r2SCAN meta-GGA predicts that ISbSr₂ [#194] has a D_calc of 4.34 g/cm³, a ΔE vs. competing phases of 17 meV atom⁻¹ and a crystal binding energy relative to isolated atoms of 3.42 eV per atom.

DFT (PBEsol) gives LaPRu [#194] a theoretical VBM–CBM gap of 0.0 eV.

r2SCANh gives LuO₂Rb [#166] a V/N of 16 Å³/atom. In experiments on it, the volume is 15.98 Å³/atom (diffraction).

r2SCAN+rVV10 gives Al₂AsBi [#122] a V/N of 27 Å³/atom.

DFT (PBE) gives BiPdTb [#216] a D_calc of 10.29 g/cm³, a ΔE vs. competing phases of -139 meV atom⁻¹ and a DOS at E_F of 0.01 per eV per atom.

r2SCAN meta-GGA gives Hg₂O₈Pt₃ [#12] a shear modulus G of 36 GPa and a Young's modulus (Y) of 99 GPa.

r2SCAN meta-GGA gives AuCoTe₄ [#10] a formation energy from the elements of -0.1 eV per atom.

r2SCAN+rVV10 gives CdGa₄Sb₄Se [#160] a shear modulus G of 30 GPa and a Young's modulus (Y) of 76 GPa.

DFT (PBE) gives Sc5Ga3 [P63/mcm] a formation energy from the elements of -0.5 eV per atom. When it is measured, the formation enthalpy is -475.2 kJ/mol (powder, 298 K, direct synthesis calorimetry).

r2SCAN meta-GGA gives YRh2O6 [P-31m] a D_calc of 5.91 g/cm³, a ΔE vs. competing phases of 94 meV atom⁻¹ and a crystal binding energy relative to isolated atoms of 5.21 eV per atom.

r2SCAN meta-GGA predicts that potassium metagallate [#122] has a D_calc of 3.88 g/cm³, a ΔE vs. competing phases of -139 meV atom⁻¹ and a crystal binding energy relative to isolated atoms of 4.39 eV per atom. Measurements on KGaO2 (Pbca) find a density of 3.78 g/cm³.

r2SCAN meta-GGA predicts that lead hexafluorozirconate [#67] has a fraction of lead s states at the valence band edge of 32 %.

r2SCAN meta-GGA gives antifluorite dirhodium phosphide a V/N of 14 Å³/atom. Experiment gives it a volume of 13.90 Å³/atom (diffraction).

DFT (PBE) predicts that Al₂NdSi₂ [#164] (remark: 4f moments left out) has a magnetization M of 0.0 μB per atom.

DFT (PBE) predicts that Cu₃La₅O₁₁ [#123] has a magnetization M of 0.0 μB per atom.

r2SCAN+rVV10 predicts that RuTe2 [Pa-3] has a V/N of 22 Å³/atom. As measured, it has a volume of 21.75 Å³/atom (diffraction).

r2SCAN meta-GGA gives Ba₂ClF₂Te [#65] a V/N of 30 Å³/atom.

r2SCAN meta-GGA gives CoS [P63mc] a max. atomic moment of 2.18 μ_B, a μ_0M_s of 0.00 T and a min(E_non-FM) − E_FM of -196 meV per magnetic atom.

r2SCAN meta-GGA gives TlMoF6 [C2/m] (remark: the magnetic order is undecided) a max. atomic moment of 0.50 μ_B, a μ_0M_s of 0.09 T and a min(E_non-FM) − E_FM of 0.0 meV per magnetic atom.

r2SCAN+rVV10 predicts that CaH₄MgO₈Si₂ [#1] has a V/N of 9 Å³/atom.

AFQMC on cohesion (against r2SCAN+rVV10) gives rock-salt barium monosulfide an AFQMC correction to the cohesive energy of -0.20 eV per atom.

HSE06 hybrid DFT predicts that Ba₃PbS₄ [#47] has a theoretical VBM–CBM gap of 2.8 eV.

HSE06 hybrid DFT predicts that thulium orthotantalate [#13] (remark: 4f levels left out) has a theoretical VBM–CBM gap of 5.9 eV.

r2SCAN meta-GGA predicts that CsVF3 [P63/mmc] has a max. atomic moment of 2.16 μ_B, a μ_0M_s of 0.00 T and a min(E_non-FM) − E_FM of -164 meV per magnetic atom.